Calculated properties

tetragonal FeNiN (space group P4/mmm), +0.5% biaxial strain in the (001) plane by PET-OMat-S (machine-learned potential) -> energy relative to the unstrained structure 0.636 meV/atom, mean in-plane stress σ_∥ (positive = tensile) 2.071 GPa
monoclinic ordered NiSi0.25Ge0.75 (space group Pm), +1.2% shear strain between [001] and [010] by DFT (r2SCAN) -> mean NN distance 2.310 Å, shortest Ge–neighbor distance in the first coordination shell 2.319 Å, longest center-to-vertex distance in the Ge coordination polyhedron 2.818 Å
CsCl-type LaHg (space group Pm-3m) by RPBE -> mean atomic volume 30.6 Å3/atom [expt.: volume = 28.25 Å³/atom (diffraction)]
tetragonal TaWRu3Co3 (space group P4mm) by optB88-vdW -> average DOS within approximately ±0.2 eV of the Fermi level 0.877 states/eV per atom
α-BeCl2 (space group Ibam) by DFT-LDA -> m_e* 0.37 m0
rhombohedral Co3In2Te2 (space group R-3m) by DFT (PBE) (remark: doubtful: it includes the strain energy of another functional's geometry) -> formation energy 0.06 eV per atom
Ti8CN7 (space group Cmmm), +3% biaxial strain in the (001) plane by PET-OMat-S (machine-learned potential) -> mean atomic volume 10.1 Å3/atom
tetragonal SnV2CGe2 (space group I-4m2) by AM05 (remark: doubtful: it includes the strain energy of another functional's geometry) -> formation energy 0.30 eV per atom
rutile chromium dioxide (space group P42/mnm) by DFT-LDA -> average DOS within approximately ±0.2 eV of the Fermi level 0.286 states/eV per atom, spin polarisation of the electronic states near the Fermi level 98.90 %, largest atomic spin magnetic moment 1.682 μ_B
monoclinic ordered Sn0.5Ge0.5Te (space group Cm) by DFT-LDA (remark: without LO-TO splitting) -> highest Γ-point phonon frequency 152 cm-1
hexagonal TaTiS2Se2 (space group P-6m2) by DFT (r2SCAN) -> average DOS within approximately ±0.2 eV of the Fermi level 0.423 states/eV per atom
CoPtNi (space group P3m1), +1.5% uniaxial strain along [11-20], other dimensions held by DFT (PBEsol) -> average DOS within approximately ±0.2 eV of the Fermi level 1.190 states/eV per atom, average v_F 3.223 10⁵ m/s, spin polarisation of the electronic states near the Fermi level -70.38 %, largest atomic spin magnetic moment 1.814 μ_B, energy relative to the unstrained structure 3.615 meV/atom, applied uniaxial stress (σ > 0 for tension) 6.143 GPa
rhombohedral PtFe (space group R-3m), -2% biaxial strain in the (0001) plane by DFT (PBEsol) (remark: not the ground state; doubtful) -> energy relative to the unstrained structure 18.22 meV/atom
rhombohedral Li2NbBiO6 (space group R3) by DFT-LDA (remark: doubtful: it includes the strain energy of another functional's geometry) -> formation energy -2.11 eV per atom
sinoite (disilicon dinitride oxide), -1.2% uniaxial strain along [010] by PBE+D3(BJ) -> calculated direct gap E_g,dir 4.970 eV
monoclinic CoPd (space group Pm), +2.25% shear strain between [001] and [010] by DFT (PBEsol) -> magnetic moment 1.06 μB/atom [expt.: unstrained CoPd (Fm-3m): saturation moment per atom = 1.16 μB (extrapolated to 0 K and infinite field, magnetic induction)]
rhombohedral HgScF4 (space group R-3m) by DFT (r2SCAN) -> formation energy -3.08 eV per atom
trigonal ordered In0.5Ga0.5S0.25Se0.75 (space group P3m1) by vdW-DF -> hole conductivity effective mass (directional harmonic mean) 0.244 m0
tetragonal K3NbO8 (space group I-42m) by DFT (PBEsol) (remark: doubtful: it includes the strain energy of another functional's geometry) -> formation energy -1.45 eV per atom
hexagonal HfFeGe (space group P-62m), -3% biaxial strain in the (10-10) plane by DFT (PBEsol) -> average DOS within approximately ±0.2 eV of the Fermi level 0.560 states/eV per atom, mean in-plane stress σ_∥ (positive = tensile) -10.33 GPa
sulvanite-type Cu3TaSe4 (space group P-43m), -1.5% uniaxial strain along [111], other dimensions held by TASK -> calculated bandgap 2.03 eV [expt.: unstrained Cu3TaSe4 (sulvanite, P-43m): band gap = 2.35 eV]
Al2PAs (space group R3m), -1% uniaxial strain along [1-100] by PBE+D4 -> mean atomic volume 21.4 Å3/atom
orthorhombic ordered TaW0.5Mo0.5C2 (space group Amm2), -1.5% biaxial strain in the (010) plane by DFT (r2SCAN) -> average DOS within approximately ±0.2 eV of the Fermi level 0.602 states/eV per atom, mean in-plane stress σ_∥ (positive = tensile) -11.87 GPa
rock-salt vanadium monoxide, on the lattice of VN by DFT-LDA -> magnetic moment 0.00 μB/atom
Bi2Te2S, 2D sheet by GLLB-SC -> calculated bandgap 1.72 eV
trigonal ordered Hf0.5Zr0.5SnS4 (space group P3m1) by PBE+D3(BJ) -> formation energy -1.10 eV per atom
alpha-silicon nitride by DFT (PBE) -> formation energy -1.06 eV per atom [expt.: formation enthalpy = -828.7 kJ/mol (powder, 298.15 K, fluorine combustion calorimetry)]
trigonal HfZrTiN3 (space group P3m1), +2.4% biaxial strain in the (0001) plane by DFT (r2SCAN) -> lattice parameter along the a axis 3.233 Å, cell length c 7.549 Å, density ρ 8.736 g/cm³, mean NN distance 2.224 Å, shortest N–neighbor distance in the first coordination shell 2.181 Å, longest center-to-vertex distance in the N coordination polyhedron 2.334 Å
ordered As2Se1.5S1.5, 2D sheet by DFT (PBE) -> m_e* 1.05 m0
rhombohedral ordered Sc0.4In0.4Ga0.2N (space group R3m) by PET-OMat-S+D3(BJ) (machine-learned potential) -> frequency of the lowest Γ-point optical mode (negative values denote imaginary frequencies) 74.91 cm-1
trigonal TiNb3Al2C2 (space group P3m1), -1.2% biaxial strain in the (0001) plane by DFT (PBEsol) -> mean atomic volume 13.9 Å3/atom
zinc-blende niobium nitride (space group F-43m) by DFT (r2SCAN) -> bulk modulus K 241 GPa [expt.: NbN (hexagonal epsilon-NbN, P63/mmc): bulk modulus = 373.3 GPa (ceramic, 300 K, ultrasonic interferometry)]